Computed values

VMo5Ge2 (space group P-4m2), neutral V-on-Mo antisite (next to 4 Ge, 8 Mo and 2 V), 32-atom cell, from the pure elements / PBEsol / energy of formation: -0.50 eV
IrRh3 intermetallic (space group Pm-3m), (111) surface plane, 8.8-Å-thick slab / optB88-vdW / work function: 5.38 eV
PdNi5 intermetallic (space group P-6m2) / PBEsol / bulk modulus K: 219 GPa
α-GeSe (space group Pnma) / HSE06 / computed maximum bandgap in the neighbourhood of the Fermi energy: 1.354 eV / computed electronic gap between occupied and empty levels: 1.354 eV; vs measured: band gap 1.0 eV (single crystal, optical absorption)
Pb6S3Se2Te (space group P-3m1), neutral vacancy on the selenium sublattice, 36-site supercell / HSE06 / average outward displacement of the defect's nearest neighbors: -0.133 angstrom / displacement d_max of the most displaced host atom: 0.330 angstrom
LiTaCoAl intermetallic (space group F-43m), (110) surface plane, 16.6-Å-thick slab / r²SCAN / specific surface energy: 2.35 J/m^2
BaMg5Al2 intermetallic (space group Immm), zinc atom occupying an aluminum lattice site, site fraction 1/16 / r²SCAN / ΔE_sub: -0.06 eV
iron cobalt boride (FeCo2B), (010) thin film, t ≈ 10 Å, outermost Co atoms replaced with Ni / PBEsol / density of electronic states g(E) within roughly 0.2 eV on either side of the Fermi level: 0.954 states/eV per atom / near-EF spin polarization: -49.99 % / maximum atom-resolved spin moment: 2.306 μB
Ba4Au2AsP (space group P2/m), Te substituting for P, 1 in 4 / r²SCAN / lattice parameter along the a axis: 8.159 angstrom / unit-cell edge length b: 4.780 angstrom / c-axis lattice parameter: 8.272 angstrom / average distance from the impurity site to the 6 nearest atoms: 3.431 angstrom / ΔV/V (per-atom volumes): 1.279 %
tantalum selenide (TaSe4) (space group C2/c), neutral argon interstitial, 30-site supercell / r²SCAN+SOC / density of electronic states g(E) within roughly 0.4 eV on either side of the Fermi level: 0.230 states/eV per atom
LiCoSO4F (space group P-1), Mn substituting for Co (site 1 of 2), 1 in 4 / AM05 (remark: doubtful: it includes the strain energy of another functional's geometry) / ΔE_sub: -1.88 eV
lanthanum nickel antimonide (LaNiSb) (space group P63/mmc), (11-20) surface plane, 6.5-Å-thick slab / r²SCAN+rVV10 / specific surface energy: 1.38 J/m^2
zirconium boride (Zr2B) (space group R-3m), carbon atom occupying a boron lattice site, site fraction 1/8 / PBEsol / ΔE_sub: 1.32 eV
barium titanate (space group C2/m) / PBEsol / computed Eg (direct): 3.713 eV; vs measured: BaTiO3 (P4mm): smallest direct gap 3.05 eV (298 K, optical absorption)
Ca3Au6Si2Ge4 (space group Fmm2) / PBEsol / mean bond length at the Si site for 5-fold coordination: 2.483 angstrom
beryllium cadmium oxide (BeCdO2) (space group I-42d), (110) surface plane, 6.5-Å-thick slab / TASK / conduction band minimum below the vacuum level: 2.67 eV
CoNiCu intermetallic (space group P4mm), (110) surface plane, 6.9-Å-thick slab / HSE06 / density of electronic states g(E) within roughly 0.2 eV on either side of the Fermi level: 0.118 states/eV per atom / near-EF spin polarization: 51.88 % / maximum atom-resolved spin moment: 2.170 μB
titanium tin platinum sulfide (TiSn2PtS8) (space group P2/m), neutral vacancy on the sulfur sublattice (next to 2 Sn and 1 Ti), 24-site supercell, all Δμ = 0 relative to the elemental phases / rVV10 / energy of formation: 1.19 eV
Hf4MnRh3 intermetallic (space group P4/mmm), (110) surface plane, 9.1-Å-thick slab / r²SCAN / specific surface energy: 1.92 J/m^2
scandium nickel phosphide (ScNi2P2) (space group P-3m1), zirconium atom occupying a scandium lattice site, site fraction 1/6 / PBEsol / ΔE_sub: -0.14 eV
scandium gallium aluminum nitride (Sc4GaAlN2) (space group P-6m2), (11-20) surface plane, 4.8-Å-thick slab / r²SCAN / specific surface energy: 1.63 J/m^2
RuCo2Cu intermetallic (space group I-4m2) / MACE-MPA-0 (machine-learned potential) / Hill shear modulus: 90.30 GPa / Young's modulus E in the Hill approximation: 234.3 GPa / elastic constant C11: 261.3 GPa / elastic constant C12: 160.2 GPa / elastic constant C13: 152.3 GPa / elastic constant C33: 280.6 GPa
Mn2Ni4Zn3 intermetallic (space group C2/m), (100) surface plane, 11.2-Å-thick slab / HSEsol / work function: 3.91 eV
Ga6Al15Si2P19 (space group Cm), closely spaced dopants / HSE06 (remark: doubtful: it includes the strain energy of another functional's geometry) / pair association energy (negative favors association): -0.817 eV
La2Ni2Ga intermetallic (space group Cmmm), (100) surface plane, 5.9-Å-thick slab / PBEsol / density of electronic states g(E) within roughly 0.2 eV on either side of the Fermi level: 0.961 states/eV per atom
Ba2HgAsSb (space group P21/m), (010) surface plane, 9.4-Å-thick slab / r²SCAN+SOC (remark: doubtful: it includes the strain energy of another functional's geometry) / specific surface energy: 0.59 J/m^2
Cu2In3 intermetallic (space group P-3m1), cadmium atom occupying an indium lattice site (11-fold site), site fraction 1/18 / N12 / density of electronic states g(E) within roughly 0.4 eV on either side of the Fermi level: 0.341 states/eV per atom
cadmium zinc selenide (Cd2ZnSe3) (space group Imm2), (010) surface plane, 6.3-Å-thick slab / PET-OMAD-S (machine-learned potential) / specific surface energy: 0.38 J/m^2
AuCu4 intermetallic (space group I4/mmm) / PBEsol / density of electronic states g(E) within roughly 0.2 eV on either side of the Fermi level: 0.286 states/eV per atom
Fe2PtPdNi2 intermetallic (space group P4/mmm), (101) surface plane, 10.2-Å-thick slab / PBEsol / density of electronic states g(E) within roughly 0.2 eV on either side of the Fermi level: 1.042 states/eV per atom / near-EF spin polarization: -61.44 % / maximum atom-resolved spin moment: 3.021 μB
KNCO (space group R3m), (11-20) surface, 6.2 Å film / r²SCAN+rVV10 / computed Eg (direct): 4.773 eV
Ca2Pd2Bi intermetallic, (100) thin film, roughly 8 angstroms thick, using the ordered phase's crystallographic axes, outermost calcium atoms replaced by magnesium / rev-vdW-DF2 (remark: doubtful) / density of electronic states g(E) within roughly 0.2 eV on either side of the Fermi level: 0.371 states/eV per atom